Simulation summary

compound	space group	case	theory	remark	result	experiment
AlScIn2As4	P3m1	-	PET-MAD-S 1.6 (machine-learned potential)	-	mean atomic volume 27.1 Å3/atom	-
akimotoite (magnesium metasilicate)	-	-	SevenNet-0 (machine-learned potential)	-	mean atomic volume 9.1 Å3/atom	volume 8.75 Å³/atom (diffraction)
Ga2InPAs2	Imm2	(100) surface, 8.1 Å thick layer	PBE+D3(BJ)	doubtful: it includes the strain energy of another functional's geometry	γ_surf 0.78 J/m²	-
ZrHf4N5	Immm	O on the N site (O_N) (site 3 of 3), O doping level: 10%	rSCAN	-	electronic density of states near the Fermi level (within about 0.4 eV) 0.302 states/eV per atom	-
ZrHfCl8	P2	-	MACE-MPA-0+D3(BJ) (machine-learned potential)	-	mean atomic volume 28.1 Å3/atom	-
WTa2CN2	Amm2	-	PET-OMAD-S (machine-learned potential)	-	enthalpy of formation -0.82 eV/atom	-
GaInN2	Cm	neutral native N interstitial (N_i), supercell of 36 atoms	DFT-PBEsol	-	total magnetic moment per cell 1.074 μ_B; maximum atom-resolved spin moment 0.286 μ_B	-
SC16 aluminium arsenide	-	(001) surface, 10.4 Å thick layer	DFT (LDA)	-	E_vac − E_VBM 5.61 eV	AlAs (F-43m): ionisation energy 6 eV
Pt4GeSi3	P21/m	-	DFT-r2SCAN	-	enthalpy of formation -0.64 eV/atom	-
Ga2In2N2AsP	Pm	-	DFT-PBE	-	unit-cell parameter a 6.169 angstrom; b 11.33 angstrom; cell parameter along the c axis 6.521 angstrom; conventional unit cell angle β 90.02 deg	-
HgCd3STe3	P3m1	neutral Cd vacancy (V_Cd) (next to 3 S and 1 Te), supercell of 32 atoms	DFT-PBEsol	-	avg. 1NN radial relaxation around the defect (+ outward, − inward) -0.039 angstrom; maximum host-atom displacement Δr_max 0.370 angstrom	-
A15 trichromium silicide	-	neutral Si antisite on the Cr site (Si_Cr), 32-atom supercell, Si-rich conditions	DFT-PBE	-	E_f 0.49 eV	-
chromium(III) oxide chloride (CrOCl)	-	two-dimensional crystal	DFT (LDA)	-	unit-cell parameter a 3.122 angstrom; b 3.789 angstrom; thickness d from the bottommost to the topmost atom 5.005 angstrom	-
B2NP	R3m	(11-20) surface, 5.8 Å film	DFT-PBEsol	-	average distance from each atom to its closest neighbor 1.573 angstrom; separation of the film's two opposite outermost atomic planes 5.462 angstrom; shortest interatomic distance 1.433 angstrom	-
Co3RuSi4	R3	Al on the Si site (Al_Si) (next to 6 Co, 1 Ru and 6 Si), Al doping level: 12.5%	DFT-PBEsol	-	unit-cell parameter a 6.315 angstrom; cell parameter along the c axis 7.891 angstrom; mean dopant–neighbour distance over the 13 closest atoms 2.604 angstrom; per-atom volume change ΔV/V_0 1.058 %	-
rutile-type silicon dioxide	-	(001) surface, 4.0 Å thick layer	DFT-r2SCAN	-	EA 4.41 eV	SiO2 (phase not stated): electron affinity 0.9 eV
BiSbSe2Te	R3m	two-dimensional crystal, layer count 3	PBE+D3(BJ)	-	EA 4.76 eV	-
diamond cubic elemental silicon	-	(001) surface, H-terminated 8.2 Å slab	DFT-PBEsol	-	centre-to-centre vertical distance between the film's highest and lowest atoms other than hydrogen 6.744 angstrom; minimum interatomic distance excluding H atoms 2.342 angstrom	-
AlInAsSb	R3m	(11-20) surface, 6.6 Å thick layer	DFT-PBE	-	average distance from each atom to its closest neighbor 2.569 angstrom; separation of the film's two opposite outermost atomic planes 4.932 angstrom; shortest interatomic distance 2.442 angstrom	-
Pt3NiGe2Si2	Pm	-	optB88-vdW	-	calculated bandgap 0.00 eV	-
3R-tantalum carbosulfide	-	Bi on the S site (Bi_S), substitution level 1/14	DFT (LDA)	-	electronic density of states near the Fermi level (within about 0.4 eV) 0.269 states/eV per atom	-
GeBiTe2	R-3m	-	BLYP	-	electronic density of states near the Fermi level (within about 0.2 eV) 0.499 states/eV per atom; Fermi velocity averaged over the Fermi surface 9.648 10⁵ m/s	-
Si3Ge2Sn	P3m1	B on the Si site (B_Si) (next to 3 Si and 1 Sn), substitution level 1/12	PW91	-	electronic density of states near the Fermi level (within about 0.4 eV) 0.091 states/eV per atom	-
In5Ag4Au2Sn	Cm	-	DFT-PBE	-	electronic density of states near the Fermi level (within about 0.4 eV) 0.323 states/eV per atom	-